DFT results

WRe3O8 in P2 | r2SCAN | formation energy per atom -1.76 eV/atom
CsCuSe in Cmce | r²SCAN+rVV10 | theoretical density 5.20 g cm⁻³ | decomposition energy (negative if stable) 31 meV atom⁻¹ | cohesive energy of the solid 3.34 eV/atom
cesium germanium chloride in #6 | HSEsol | calculated min. direct gap 4.71 eV | theoretical density 3.04 g cm⁻³ | decomposition energy (negative if stable) 6 meV atom⁻¹; vs lab value: CsGeCl3 (hexagonal): density 3.15 g/cm³ (298 K)
FePd3 in #194 | r2SCAN | theoretical density 10.81 g cm⁻³ | decomposition energy (negative if stable) 6 meV atom⁻¹ | cohesive energy of the solid 4.39 eV/atom | DOS at the Fermi level 0.48 per eV per atom
CuFeO(OH)2F in Cc | r²SCAN+rVV10 | theoretical density 4.66 g cm⁻³ | decomposition energy (negative if stable) 5 meV atom⁻¹ | cohesive energy of the solid 4.30 eV/atom
CsLi4CrTe4 in #74 | r2SCAN | V/N 30.1 Å3/atom
KTl2MnCl5 in #123 | r²SCAN+rVV10 | theoretical density 4.35 g cm⁻³ | decomposition energy (negative if stable) 32 meV atom⁻¹ | cohesive energy of the solid 3.33 eV/atom
magnesium hexafluorostannate in #148 | r²SCAN+rVV10 | formation energy per atom -3.21 eV/atom
La2Ru2Cd in P4/mbm | r2SCAN | net magnetic moment μ 0.14 μB/atom
CsMg2Cl5 in P-62m | r²SCAN+U+rVV10 | net magnetic moment μ 0.00 μB/atom
rutile-type chromium dioxide | r2SCAN | G 125 GPa | tensile modulus 321 GPa
Ba2CaF6 in #189 | r2SCAN | V/N 15.6 Å3/atom
FeS2O6F2 in #5 | HSE06 | HSE06 band gap 4.14 eV
TlYP2Se6 in #4 | HSEsol | V/N 25.7 Å3/atom
CsCo2FeO6 in #122 | r²SCAN+U | net magnetic moment μ 0.00 μB/atom
NbSiP in #129 | r2SCAN | formation energy per atom -0.72 eV/atom
CuS in Fd-3m | PBE | V/N 14.5 Å3/atom; vs lab value: CuS (P63/mmc): volume 17.01 Å³/atom (diffraction)
Al5C3N in P63mc | r2SCAN | V/N 11.3 Å3/atom; vs lab value: volume 11.22 Å³/atom (diffraction)
calcium silicon nitride in #122, start: r²SCAN | G0W0 from r²SCAN | minimum over k of Ec(k) − Ev(k) in r2SCAN-based G0W0 6.39 eV | offset of the smallest direct gap above the band gap in G0W0 starting from r2SCAN 0.24 eV; vs lab value: CaSiN2 (orthorhombic, Pbca): optical gap 4.16 eV (approximate value, diffuse reflection spectrum)
La2Pt3Sn3 in #193, treated as non-magnetic | r2SCAN | theoretical density 9.84 g cm⁻³ | cohesive energy of the solid 5.16 eV/atom | DOS at the Fermi level 0.543 per eV per atom
NbSiSe in #129 | r2SCAN | net magnetic moment μ 0.00 μB/atom
MnOsF7 in P3m1 | PBE | magnetization μ_0M (PBE) 0.16 T
orthorhombic barium bromide in #62 | r2SCAN | bulk modulus B0 27 GPa; vs lab value: bulk modulus 38.6 GPa
manganese monoboride in #141 | PBE | theoretical density 6.58 g cm⁻³ | decomposition energy (negative if stable) 15 meV atom⁻¹ | cohesive energy of the solid 5.55 eV/atom | DOS at the Fermi level 0.68 per eV per atom; vs lab value: MnB (orthorhombic, Pnma): density 6.45 g/cm³